Computed values

Q: What does BEEF-vdW give for ReHfSe₂Te₂ in P6̄m2, no. 187?
A: The average volume per atom is 27 A^3/atom.

Q: What does r2SCAN0 give for Ba2HgP2 in I4/mmm?
A: The average volume per atom is 35 A^3/atom.

Task: estimate the DFT-PBEsol result for ZnCoRe₂ in P4mm, no. 99.
Answer: magnetic moment 0.2 μB/atom

Task: estimate the PET-MAD-S 1.6 (machine-learned potential) result for ordered Hf₀.₅Ti₀.₅Si in Amm2, no. 38.
Answer: average volume per atom 16 A^3/atom

Q: What does TM give for NaBrF₂ in P6₃/mmc, no. 194?
A: The m_e* is 0.76 m_0.

Task: estimate the HSE06+D3(BJ) result for ordered W₀.₂₅Mo₀.₇₅Se₂ in P6̄m2, no. 187 (+1.5% uniaxial strain along [11-20]).
Answer: computed band gap 1.1 eV

Q: What does PET-MAD-S 1.6 (machine-learned potential) give for SnSSe in I4₁md, no. 109 (+0.5% uniaxial strain along [110])?
A: The direction-averaged lattice contribution to the thermal conductivity at 300 K is 4.180 W m-1 K-1, the κ_L (⊥ c, 300 K) is 4.232 W m-1 K-1, the c-axis lattice thermal conductivity at 300 K is 4.076 W m-1 K-1 and the isotopically pure lattice thermal conductivity κ_pure at 300 K, averaged over x, y and z is 4.231 W m-1 K-1.

Q: What does DFT-PBEsol give for NaZn2GaO4 in I-42m?
A: The average ε_∞ is 4.014 and the orientationally averaged refractive index in the long-wavelength limit is 2.004.

Task: estimate the Stillinger-Weber (force field) result for Cd2Hg4TeS3Se2 in P1.
Answer: isotropic shear modulus μ (Hill approximation) 24.14 GPa, isotropic Young's modulus in the Voigt–Reuss–Hill (VRH) scheme 63.46 GPa, highest Γ-point phonon frequency of the simulation cell 346.7 1/cm, ΔH_mix relative to CdHg₂S₂Se (Cmc21) and CdHg₂Te₂Se (Cmc21) 7.794 meV per atom, VRH Poisson's ratio 0.315 and longitudinal sound speed in the polycrystalline material 3.534 km s⁻¹

Q: What does HSE03 give for SrTiO3 in R-3?
A: The computed band gap is 5.1 eV.
Experiment gives SrTiO3 (perovskite) a band gap of 3.2 eV (n-type anode, band-gap light photon energy).

Q: What does DFT-HSE06 give for Cs2PbBr4 in C2/m (+2% biaxial strain in the (010) plane, other dimensions held)?
A: The computed minimum direct band gap is 3.934 eV.

Q: What does DFT-PBEsol give for Pb7Sn3 in C2/m (on the lattice of In7Sn3) (remark: doubtful)?
A: The density of states within about 0.2 eV of the Fermi energy is 0.436 states/eV per atom.

Task: estimate the DFT-r2SCAN result for YZrSb2 in C2/m.
Answer: cell length a 7.332 Å, length of lattice vector b 4.231 Å, c-axis length 7.414 Å, crystal density 6.480 g/cm3, nearest-neighbor distance averaged over all atoms 2.978 Å and average distance from Sb to its 6 nearest neighbors 3.006 Å

Q: What does BEEF-vdW give for RbCl₂F in P4/mmm, no. 123 (remark: doubtful)?
A: The orientationally averaged effective hole mass (harmonic average) is 2.860 m_0.

Task: estimate the DFT-PBEsol result for GaYCaSi in Amm2, no. 38.
Answer: average volume per atom 23 A^3/atom

Task: estimate the rVV10 result for SnZnMg₄ in P4/mmm, no. 123.
Answer: density of states within about 0.2 eV of the Fermi energy 0.358 states/eV per atom

Task: estimate the MACE-MPA-0 (machine-learned potential) result for AlCu₂Nb in P4mm, no. 99.
Answer: average volume per atom 14 A^3/atom

Task: estimate the PET-MAD-S 1.6 (machine-learned potential) result for rhombohedral KNbO3 in R3m (+4.5% uniaxial strain along [11-20]).
Answer: average volume per atom 13 A^3/atom
Experiment gives unstrained KNbO3 (P4mm) a volume of 12.98 Å³/atom (diffraction).

Task: estimate the DFT-r2SCAN result for ZnBaS₂ in R3̄m, no. 166.
Answer: average volume per atom 37 A^3/atom

Q: What does r2SCAN+D3(BJ)-ATM give for AgMgCl₃ in R3̄, no. 148 (+1.5% biaxial strain in the (0001) plane)?
A: The average volume per atom is 22 A^3/atom.

Task: estimate the PET-MAD-S 1.6 (machine-learned potential) result for Sn₆PtPdSr₂ in Amm2, no. 38.
Answer: average volume per atom 26 A^3/atom

Q: What does GFN1-xTB (tight binding) give for CdGa2O4 in Imma?
A: The average volume per atom is 12 A^3/atom.

Task: estimate the DFT-r2SCAN result for Sn₂Pb₂SeTe₃ in R3m, no. 160 (-1% biaxial strain in the (0001) plane) (remark: without LO-TO splitting).
Answer: highest Γ-point phonon frequency 143 1/cm

Q: What does DFT-PBEsol give for TaGeAs in P3₂12, no. 153?
A: The K_0 is 158 GPa.

Task: estimate the DFT (LDA) result for HfTiMnRh in P4mm (remark: without LO-TO splitting).
Answer: highest Γ-point phonon frequency 329 1/cm

Task: estimate the DFT-HSE06 result for Mo2NiSi2 in P4/mbm.
Answer: enthalpy of formation -0.3 eV atom⁻¹

Q: What does MS2 give for Al₂BAs₃ in P3m1, no. 156 (+0.5% uniaxial strain along [0001])?
A: The ΔE vs. the undeformed cell is 0.305 meV per atom and the uniaxial stress σ (positive in tension) is 0.936 GPa.

Q: What does DFT-r2SCAN give for Ta3Mn3Ir3Al2Tl in Imm2 (-1.5% biaxial strain in the (001) plane)?
A: The ΔE vs. the undeformed cell is 8.207 meV per atom and the half-trace of the in-plane stress tensor (compression negative) is -6.023 GPa.

Task: estimate the DFT-r2SCAN result for ZnBeSeTe in P3m1, no. 156 (at 0.5 GPa).
Answer: computed band gap 1.9 eV

Q: What does DFT-r2SCAN give for BiLaNa₂S₄ in P2/m, no. 10 (+1.5% uniaxial strain along [100])?
A: The largest La–ligand distance in the first coordination shell is 2.900 Å and the mean lateral strain ε_lat is -0.299 %.

Task: estimate the DFT-r2SCAN result for calcium hexafluoroplumbate (CaPbF₆) in Fm3̄m, no. 225 (at 2 GPa).
Answer: computed minimum direct band gap 4.709 eV

Q: What does r2SCAN+SOC give for 1T-platinum diselenide in P3̄m1, no. 164?
A: The density of states within about 0.2 eV of the Fermi energy is 0.143 states/eV per atom.